wurtzite indium arsenide (space group P6₃mc) by PBEsol+D3 -> volume 28 Å³/atom; vs expt.: InAs (F-43m): volume = 27.79 Å³/atom (diffraction)
WSiC₂ (space group P3m1) by DFT (PBEsol) -> volume 12 Å³/atom
Si₂GeO₆ (space group C222) by MACE-MPA-0+D3(BJ) (machine-learned potential) -> volume 15 Å³/atom
ordered In₀.₅Ga₀.₅Te (space group P2/m) by DFT (PBE) -> volume 29 Å³/atom
La₃ScO₆ (space group R3) by SevenNet-0 (machine-learned potential) -> volume 16 Å³/atom
MgYRu (space group Cmcm) by PET-OMAD-S (machine-learned potential) (remark: doubtful: it relaxed to a cell whose proportions differ from the given one's by over 8%) -> volume 19 Å³/atom
NiAl₂In (space group P2/m) by DFT (PBE) -> volume 17 Å³/atom
Cu₂AgSn (space group Fm3̄m) by PET-OMat-S (machine-learned potential) -> volume 16 Å³/atom
rock-salt YBi (space group Fm-3m) by DFT (PBE) -> volume 32 Å³/atom
Co2FeAl (space group P4/mmm) by MACE-MPA-0 (machine-learned potential) -> volume 12 Å³/atom
ordered Sc₀.₂₅Al₀.₇₅N (space group P3m1) by PET-MAD-S 1.6 (machine-learned potential) -> volume 11 Å³/atom
LiFe₆Ge₄ (space group R3̄m) by PET-OMat-S (machine-learned potential) (remark: not the ground state) -> volume 13 Å³/atom; vs expt.: volume = 13.13 Å³/atom (diffraction)
silicon (Si) (space group C2/m) by DFT (PBEsol) -> volume 21 Å³/atom; vs expt.: Si (Fd-3m): volume = 20.02 Å³/atom (diffraction)
ThPd₂Si₂ (space group I4/mmm) by PET-OMat-S (machine-learned potential) -> volume 18 Å³/atom
AlBP₂ (space group R3m) by DFT (PBE) -> volume 16 Å³/atom
ε-gallium selenide by PET-OMat-S+D3(BJ) (machine-learned potential) -> volume 24 Å³/atom; vs expt.: volume = 24.14 Å³/atom (diffraction)